We ran optPBE-vdW on PtZrHfSe6 in P3m1 and found that its volume per atom is 25.3 A^3/atom.

We ran HSE on ZnMg3SeTe3 in Cm (under biaxial strain of +1.5% in the (100) plane) and found that its volume per atom is 31.3 A^3/atom.

When PbO2 (P42/mnm) is measured, the volume is 13.88 Å³/atom (diffraction). When PbO2 in C2/m is calculated with GGA-PBEsol, the volume per atom is 14.8 A^3/atom.

Measurements on Pt3Mn (Pm-3m) find a volume of 14.80 Å³/atom (diffraction). We ran AM05 on L12 Pt3Mn and found that its volume per atom is 14.4 A^3/atom.

In experiments on unstrained Sc2Si2O7 (C2/m), the volume is 11.47 Å³/atom (diffraction). When thortveitite (Sc2Si2O7) in C2/m (uniaxially strained by +0.5% along [001]) is calculated with optB86b-vdW, the volume per atom is 11.6 A^3/atom.

We ran r²SCAN on Zn5SeTe4 in R-3m and found that its volume per atom is 22.5 A^3/atom.

Experiment gives SnPd (Pnma) a volume of 18.74 Å³/atom (diffraction). We ran SOGGA on SnPd in P6_3/mmc and found that its volume per atom is 19.5 A^3/atom.

When SiGe in Pmma (under biaxial strain of +1.5% in the (010) plane) is calculated with PET-OMat-S (machine-learned potential), the volume per atom is 22.5 A^3/atom.